Computed values

[r²SCAN0] CaLa2Se4 [P2/m], Ca_{La}^0 center (site 1 of 2), 28 atoms per supercell (remark: doubtful): net spin magnetisation per cell = 0.000 μ_B, largest atomic spin magnetic moment = 0.000 μ_B
[r²SCAN+D3(BJ)-ATM] TiMo3Ga2C2 [P3m1], (11-20) surface, 4.5 Å thick: work function φ = 3.87 eV
[r²SCAN+SOC] 4Hc-TaSe2 [P63mc], C substituting for Se (site 1 of 4), 1 in 24 (remark: doubtful: it includes the strain energy of another functional's geometry): energy of substitution = 2.60 eV
[PBEsol] CaPd2Sb [Pnma] (remark: without LO-TO splitting): top zone-centre optical mode = 230 1/cm
[HSEsol] Ba2TbSbO6 [Fm-3m]: largest atomic spin magnetic moment = 5.881 μ_B
[BEEF-vdW] Mg2FePd9 [P4/mmm], Fe_{Pd}^0 center (site 1 of 4), 48 atoms per supercell: mean density of states in a window of roughly ±0.4 eV centred on EF = 0.833 states/eV per atom, spin polarization ratio near the Fermi energy = -19.58 %, net spin magnetisation per cell = 19.4 μ_B, largest atomic spin magnetic moment = 3.139 μ_B
[r²SCAN] TiW3 [Fm-3m], (110) surface, 8.9 Å thick: E_surf = 3.04 J m⁻²
[PBEsol+DMFT] PdBr3 [C2/m]: maximum long-time d-shell magnetic moment in the paramagnetic phase = 0.244 μ_B, largest equal-time local magnetic moment of any d shell = 1.018 μ_B, quasiparticle mass renormalization = 1.226
[PBEsol] HfTi2Al2, (100) film, about 7 Å thick (on the ordered crystal's own axes): work function φ = 3.95 eV
[PBEsol] MoAl5 [R-3c], Fe substituting for Al (next to 9 Al and 3 Mo), 10% Fe: lattice constant a = 4.842 angstrom, cell length c = 26.00 angstrom, average bond length at the dopant site (12 nearest neighbors) = 2.716 angstrom, volume change per atom = -3.398 %
[PBEsol] Ti6Sn2Pt [P-62m]: mean density of states in a window of roughly ±0.4 eV centred on EF = 1.041 states/eV per atom
[HSE06] δ-Cr, (001) surface, 8.4 Å thick: mean density of states in a window of roughly ±0.2 eV centred on EF = 0.812 states/eV per atom
[HSE06] MgTi5 [P-6m2], (11-20) surface, 4.4 Å film: work function φ = 3.22 eV
[r²SCAN] Ti2MoSb [P4/mmm], (110) surface, 12.0 Å thick: work function φ = 4.35 eV
[HISS] VIr6Rh [P4/mmm]: mean density of states in a window of roughly ±0.4 eV centred on EF = 0.627 states/eV per atom
[HSE06] ordered In0.8Ga0.2N [Imm2], (100) surface, 5.2 Å thick: calculated direct gap Eg,dir = 1.509 eV; vs measured: In0.8Ga0.2N (alloy, P63mc): band gap = 0.98 eV (film, 10 K, photoluminescence)
[r²SCAN+rVV10] CaNi2O5 [Pmmn], (100) surface, 5.4 Å film (remark: doubtful: it includes the strain energy of another functional's geometry): E_surf = 0.95 J m⁻²
[SevenNet-l3i5 (machine-learned potential)] CaPtP [P-6m2], (11-20) surface, 10.0 Å thick: E_surf = 0.88 J m⁻²
[PBEsol] K2UO4 [Cmmm], Nb substituting for U, 12.5% Nb: net spin magnetisation per cell = 0.992 μ_B, largest atomic spin magnetic moment = 0.147 μ_B
[r²SCAN] PdCu5 [Cmmm], (100) surface, 3.7 Å thick: work function φ = 4.80 eV
[HSE06] HfTa2Ge2 [P4/mbm], (100) surface, 3.5 Å film: calculated bandgap = 0.00 eV
[LDA] Ba4PtO6 [R-3c], Rh_{Pt} center, substituted fraction x = 1/4: calculated width of the largest electronic gap close to EF = 1.539 eV, calculated ε(lowest unoccupied) − ε(highest occupied) = 0.000 eV
[HSE06] MnPdO4 [P21/c], V_{O}^0 center (next to 2 Mn and 1 Pd), 36 atoms per supercell: calculated width of the largest electronic gap close to EF = 1.406 eV, calculated ε(lowest unoccupied) − ε(highest occupied) = 1.406 eV, net spin magnetisation per cell = 0.000 μ_B, largest atomic spin magnetic moment = 3.553 μ_B
[r²SCAN] W3Si4 [I4/mmm], Zn substituting for Si (10-fold site), 12.5% Zn: lattice constant a = 3.190 angstrom, cell length c = 19.08 angstrom, average bond length at the dopant site (10 nearest neighbors) = 2.641 angstrom, volume change per atom = 0.935 %
[r²SCAN+D3(BJ)-ATM+SOC] HfZrSe2Te2 [P3m1] (remark: doubtful): mean density of states in a window of roughly ±0.4 eV centred on EF = 0.245 states/eV per atom
[PBEsol] VSn3S6Se2 [Cm], Se_{Sn}^0 center (next to 4 S and 2 Se), 24 atoms per supercell: mean density of states in a window of roughly ±0.4 eV centred on EF = 0.323 states/eV per atom, spin polarization ratio near the Fermi energy = 42.95 %, net spin magnetisation per cell = 1.93 μ_B, largest atomic spin magnetic moment = 1.069 μ_B
[DD-PBE0] Sb4O5Br2 [P21/c], V_{Br}^0 center, 44 atoms per supercell (remark: doubtful): calculated width of the largest electronic gap close to EF = 1.985 eV; vs measured: undoped Sb4O5Br2 (P21/c): band gap = 3.4 eV (powder, UV-vis absorption edge)
[PBEsol] Cr3C2 [R-3c], (0001) surface, 6.8 Å thick: electron affinity = 5.78 eV
[PBEsol] Pd3Au [I4/mmm], Au_{Pd}^0 center (site 1 of 2), 32 atoms per supercell: mean density of states in a window of roughly ±0.4 eV centred on EF = 1.391 states/eV per atom
[SOGGA11] Ta3AlC2 MAX phase, Sc_{Ta} center (3-fold site), substituted fraction x = 1/24: mean density of states in a window of roughly ±0.4 eV centred on EF = 0.258 states/eV per atom
[r²SCAN] BeInAlSe4 [I-4], Al_{Be}^0 center, 56 atoms per supercell: mean radial shift ⟨Δr⟩ of the defect's first neighbours (negative if inward) = 0.136 angstrom, maximum atomic displacement in the host lattice = 0.137 angstrom
[PET-OMAD-S (machine-learned potential)] MgScSe2 [R3m], Cl_{Se} center (site 1 of 2), substituted fraction x = 1/14: energy of substitution = 0.46 eV